Mo3NbS6Se2 in #6, As on the Se site (next to 1 Mo and 2 Nb), 1 out of 4; DFT-r2SCAN; near-Fermi-level density of states (DOS, window half-width ≈ 0.4 eV): 0.289 states/eV per atom
InIrY2 in #123; optB88-vdW; near-Fermi-level density of states (DOS, window half-width ≈ 0.4 eV): 0.584 states/eV per atom
MgRuNiGa in F-43m, neutral Ni-on-Ga antisite, 32-atom cell; DFT-PBEsol; near-Fermi-level density of states (DOS, window half-width ≈ 0.4 eV): 0.600 states/eV per atom
Al6CuAg in #225, Pt on the Cu site, 1 out of 4; DFT-HSE06 (remark: doubtful); near-Fermi-level density of states (DOS, window half-width ≈ 0.4 eV): 0.330 states/eV per atom
IrSnSe4 in C2/m, S substituting for Se (next to 1 Ir and 2 Sn), 1 in 24; rVV10; near-Fermi-level density of states (DOS, window half-width ≈ 0.4 eV): 0.633 states/eV per atom
AgAuZr2 in #139, Zn on the Ag site, 1 out of 8; DFT-HSE06; near-Fermi-level density of states (DOS, window half-width ≈ 0.4 eV): 0.846 states/eV per atom
Zn2AgPd8 in #12, neutral Ag-on-Pd antisite (site 1 of 4), 33-atom simulation cell; SOGGA; near-Fermi-level density of states (DOS, window half-width ≈ 0.4 eV): 0.777 states/eV per atom
Cu6La2Sr in #191; DFT-HSE06; near-Fermi-level density of states (DOS, window half-width ≈ 0.4 eV): 0.504 states/eV per atom
Pt3Hf5 in #140; mBEEF; near-Fermi-level density of states (DOS, window half-width ≈ 0.4 eV): 1.001 states/eV per atom
Cr2Ti in #227, Hf on the Cr site, 1 out of 16; HISS; near-Fermi-level density of states (DOS, window half-width ≈ 0.4 eV): 0.461 states/eV per atom
ZnCu3Mg2 in #194; DFT-PBEsol; near-Fermi-level density of states (DOS, window half-width ≈ 0.4 eV): 0.346 states/eV per atom
Ni4Co3W in #139, Pd on the Co site (next to 4 Co and 8 Ni), 1 out of 12; r2SCAN+rVV10; near-Fermi-level density of states (DOS, window half-width ≈ 0.4 eV): 0.821 states/eV per atom; spin polarisation in the vicinity of the Fermi level: -39.81 %; total magnetization of the cell: 24.69 Bohr magnetons; largest local magnetic moment (spin contribution): 2.122 Bohr magnetons
W3Nb4 in #1, neutral vacancy on the W sublattice (next to 9 Nb and 5 W), 35-atom simulation cell; r2SCAN+SOC; near-Fermi-level density of states (DOS, window half-width ≈ 0.4 eV): 0.809 states/eV per atom
Al4AgPt3Sr2 in #115; DFT-r2SCAN; near-Fermi-level density of states (DOS, window half-width ≈ 0.4 eV): 0.506 states/eV per atom
Cu5AgP in #123, O on the P site, 1 out of 4; HSE12s; near-Fermi-level density of states (DOS, window half-width ≈ 0.4 eV): 0.207 states/eV per atom
AlRh7 in #225, neutral vacancy on the Rh sublattice (next to 12 Rh), 32-atom simulation cell; DFT-r2SCAN; near-Fermi-level density of states (DOS, window half-width ≈ 0.4 eV): 0.967 states/eV per atom
Al8Ir2Ti in #71; DFT-r2SCAN (remark: doubtful: the average over energy may be far from the value at the Fermi level itself, and can even change the other way); near-Fermi-level density of states (DOS, window half-width ≈ 0.4 eV): 0.319 states/eV per atom
Pt3Ge2Si2 in #2, In on the Ge site, 1 out of 10; DFT-r2SCAN; near-Fermi-level density of states (DOS, window half-width ≈ 0.4 eV): 0.294 states/eV per atom
MnHf6As2 in #189; r2SCAN+rVV10; near-Fermi-level density of states (DOS, window half-width ≈ 0.4 eV): 0.619 states/eV per atom; spin polarisation in the vicinity of the Fermi level: -0.44 %; largest local magnetic moment (spin contribution): 2.542 Bohr magnetons
Sn3Si5Ge8 in #160; DFT-PBEsol (remark: doubtful: it relaxed to a cell whose proportions differ from the given one's by over 8%); near-Fermi-level density of states (DOS, window half-width ≈ 0.4 eV): 0.088 states/eV per atom
Ni6LaGe4 in #187; r2SCAN+SOC; near-Fermi-level density of states (DOS, window half-width ≈ 0.4 eV): 0.576 states/eV per atom
HgPd5As in #123, Ni on the Pd site (12-fold site), 1 out of 20; DFT-r2SCAN (remark: doubtful: the average over energy may be far from the value at the Fermi level itself, and can even change the other way); near-Fermi-level density of states (DOS, window half-width ≈ 0.4 eV): 0.520 states/eV per atom
TaWCr2 in P4/mmm, Hf substituting for Ta, 25% Hf; r2SCAN+rVV10; near-Fermi-level density of states (DOS, window half-width ≈ 0.4 eV): 0.710 states/eV per atom
D019 Fe3Ge in #194; HSE03; near-Fermi-level density of states (DOS, window half-width ≈ 0.4 eV): 0.368 states/eV per atom; spin polarisation in the vicinity of the Fermi level: -38.67 %; largest local magnetic moment (spin contribution): 3.103 Bohr magnetons [measured: ordered moment = 2 μB (hexagonal kagome, Mn3Sn type, for Fe)]
RhIr4Y2B4 in #69, C on the B site, x_C = 25%; DFT (LDA) (remark: doubtful: the average over energy may be far from the value at the Fermi level itself, and can even change the other way); near-Fermi-level density of states (DOS, window half-width ≈ 0.4 eV): 0.352 states/eV per atom
WTa3Zr2C6 in #164, neutral W-on-Zr antisite, 36-atom simulation cell; DFT-PBEsol; near-Fermi-level density of states (DOS, window half-width ≈ 0.4 eV): 0.320 states/eV per atom
Ni5Co4Fe4 in #87, neutral vacancy on the Co sublattice, 26-atom simulation cell; DFT-PBEsol; near-Fermi-level density of states (DOS, window half-width ≈ 0.4 eV): 0.965 states/eV per atom; spin polarisation in the vicinity of the Fermi level: -54.19 %; total magnetization of the cell: 39.26 Bohr magnetons; largest local magnetic moment (spin contribution): 2.760 Bohr magnetons
Ti3SiC in #63, Mo on the Ti site (14-fold site), 1 out of 18; DFT-HSE06; near-Fermi-level density of states (DOS, window half-width ≈ 0.4 eV): 0.408 states/eV per atom
V2Hf3Ge3 in #193, Ta on the Hf site, 1 out of 12; vdW-DF2; near-Fermi-level density of states (DOS, window half-width ≈ 0.4 eV): 0.643 states/eV per atom
Sn3Si4C3 in Cm; DFT-r2SCAN; near-Fermi-level density of states (DOS, window half-width ≈ 0.4 eV): 0.181 states/eV per atom
Ni2GaGeO6 in R3, In substituting for Ga, 1 in 4; DFT-r2SCAN; near-Fermi-level density of states (DOS, window half-width ≈ 0.4 eV): 0.205 states/eV per atom; spin polarisation in the vicinity of the Fermi level: 99.73 %; total magnetization of the cell: 12 Bohr magnetons; largest local magnetic moment (spin contribution): 1.466 Bohr magnetons
YRu2CP in C2/c, La substituting for Y, 1 in 6; BEEF-vdW; near-Fermi-level density of states (DOS, window half-width ≈ 0.4 eV): 0.377 states/eV per atom